DFT results

formula, space group, system, functional, remark, result, experiment
W3TiC4, "P-6m2, hexagonal", -, WC, -, density of states within about 0.2 eV of the Fermi level 0.383 states/eV per atom; spin polarisation near the Fermi level 17.80 %; largest spin moment on one atom 0.255 μB, -
TiPtHg, "P4/nmm, tetragonal", -, SG4, -, density of states within about 0.2 eV of the Fermi level 0.891 states/eV per atom, -
InB6P7, "Imm2, orthorhombic", -, PBEsol, -, transverse speed of sound in a polycrystal 5.328 km/s; elastic Debye temperature 746.6 K, -
MgMnPd4Au2N2, "I4/mmm, tetragonal", -, r²SCAN, not the ground state, lowest optical phonon at the zone centre (negative if imaginary) 61.70 cm⁻¹, -
ordered Ga2Te0.5Se2.5, "P1, triclinic", -, PBEsol, -, volume 25.3 Å³/atom, -
CoPd5GeSi2, "Amm2, orthorhombic", -, AM05, -, theoretical band gap 0.00 eV, -
Ba4CoCuAg2N2, "I4/mmm, tetragonal", -, r²SCAN, -, density of states within about 0.2 eV of the Fermi level 0.485 states/eV per atom, -
Ga3As2Sb, "Pmn21, orthorhombic", -, PBEsol, -, volume 24.6 Å³/atom, -
Hf5Co3, P4/mmm, -, PBEsol, -, lowest optical phonon at the zone centre (negative if imaginary) 42.22 cm⁻¹, -
RuRh, P-6m2, -, PET-OMAD-S (machine-learned potential), -, bulk modulus 310 GPa, -
ordered GaAs0.6Sb0.4, "Imm2, orthorhombic", -, HSE06, -, theoretical band gap 0.69 eV, "GaAs0.6Sb0.4 (alloy, F-43m): band gap = 0.95 eV (298 K, E0 transition; flash-evaporated films and bulk samples, optical measurement)"
Pt2ZnB, Imma, -, r²SCAN, -, formation energy -0.18 eV/atom, -
Cu2CdSnSTe3, "Cm, monoclinic", at 2 GPa, TM, doubtful: the gap is so narrow that the bands may be crossed or inverted, theoretical smallest direct gap 0.164 eV, -
ZnCdSSe, "Cm, monoclinic", at 1.5 GPa, r²SCAN, -, longest distance from Se to its first shell of neighbours 2.636 Å; change in volume -2.256 %, -
BeHg4S5, I-4, -, PET-OMAD-S+D3(BJ) (machine-learned potential), without LO-TO splitting, highest zone-center phonon 528 cm-1, -
Sn2GaO, "R3m, rhombohedral", -, MACE-MPA-0 (machine-learned potential), without LO-TO splitting, highest zone-center phonon 332 cm-1, -
ordered Cd0.25Zn0.75S, "Amm2, orthorhombic", -1.6% biaxial strain parallel to (001), MS1, -, "energy relative to the unstrained cell 3.020 meV/atom; mean in-plane stress, positive in tension -1.322 GPa", -
clinopyroxene MgGeO3, -, -, HISS+SOC, -, theoretical band gap 5.70 eV, "MgGeO3 (Pbca): optical gap = 5.68 eV (polycrystal, 295 K, diffuse reflectance)"
Y4CuIr3, "Im-3m, cubic", -, PBEsol, -, density of states within about 0.4 eV of the Fermi level 0.497 states/eV per atom; highest zone-centre vibration of the computed cell 200.9 cm⁻¹; energy of mixing from YIr and YCu in the Pm-3m structure -30.94 meV/atom, -
Cd2HgZnSe4, R3m, -, r²SCAN, -, volume 27.4 Å³/atom, -
AuGaS2, "I-42d, tetragonal", -, rev-vdW-DF2, without LO-TO splitting, highest zone-center phonon 333 cm-1, -
IrPt2Al2, P-3m1, at 20 GPa, PBEsol, without LO-TO splitting, highest zone-center phonon 416 cm-1, -
SnSSe, "Cc, monoclinic", -, r²SCAN, without LO-TO splitting, highest zone-center phonon 347 cm-1, -
ordered ZnS0.6Te0.4, "R3m, rhombohedral", -, GAM, -, theoretical band gap 0.37 eV, -